Simulation summary

At the DFT-PBE level, SrCaCu2S4 (space group #123) shows a ΔHf of -1.03 eV/atom.
At the DFT (r2SCAN) level, B19 WIr (space group #51) shows a ΔHf of -0.29 eV/atom.
According to PBE+U, CaAgFeF6 (space group #163) has a magnetization M of 0.56 Bohr magnetons per atom.
At the DFT-PBEsol level, Ti2Pt2S7Se (space group #8) (remark: doubtful: the gap is so narrow that the bands may be inverted) shows an electron effective mass m* of 0.38 m₀.
According to DFT-PBE, ZrTaSi2 (space group #166) has a lowest q = 0 optical phonon frequency ν_opt (minus sign if imaginary) of 136.5 cm⁻¹.
At the DFT-PBEsol level, CoFe (space group #65) shows a ΔHf of 0.01 eV/atom.
At the DFT-PBEsol level, NiCu2Zn (space group #123) (+2% biaxial strain in the (001) plane, other dimensions held) shows an average nearest-neighbour interatomic distance of 2.555 Å, a distance from copper to the closest atom in its first coordination shell of 2.555 Å and a first-shell Cu bond distance (max.) of 2.567 Å.
At the DFT-PBEsol level, HfTi3Si3Ge (space group #6) shows an electronic density of states near the Fermi level (within about 0.2 eV) of 0.288 states/eV per atom.
According to DFT-PBE, Pb2ZrSnO6 (space group #25) has a calculated electronic band gap of 2.18 eV.
In experiments on BaMnSb2 (I4/mmm), the ordered moment is 3.95 μB (for Mn, at 4 K, by neutron diffraction, on a single crystal). According to DFT (r2SCAN), BaMnSb2 (space group #139) has a largest on-site spin moment of 4.022 μ_B.
Experimentally, unstrained Co0.25Ni0.75 (alloy, Fm-3m) has a saturation moment per atom of 0.89 μB. According to DFT-PBEsol, CoNi3 (space group #166) (+1.5% biaxial strain in the (0001) plane) has a magnetization M of 0.88 Bohr magnetons per atom.
At the optB86b-vdW level, an ultrathin sheet of Mo2SSe3 (-0.8% biaxial strain in its plane) (remark: doubtful) shows a valence band maximum below the vacuum level of 5.79 eV.
According to DFT-PBE, Sc6CoTe2 (space group #189) (-0.5% uniaxial strain along [0001]) has an electronic density of states near the Fermi level (within about 0.2 eV) of 1.233 states/eV per atom.
At the MACE-MPA-0 (machine-learned potential) level, AlBN2 (space group #187) (remark: doubtful: it includes the strain energy of another functional's geometry) shows a ΔHf of -0.46 eV/atom.
According to DFT-PBE, RhCuAl2 (space group #99) (+2% biaxial strain in the (001) plane) has a volume of 14.4 Å3/atom.
According to DFT-PBE, RuCo2NiSi8 (space group #10) (-1% biaxial strain in the (001) plane) has an electronic density of states near the Fermi level (within about 0.4 eV) of 0.339 states/eV per atom.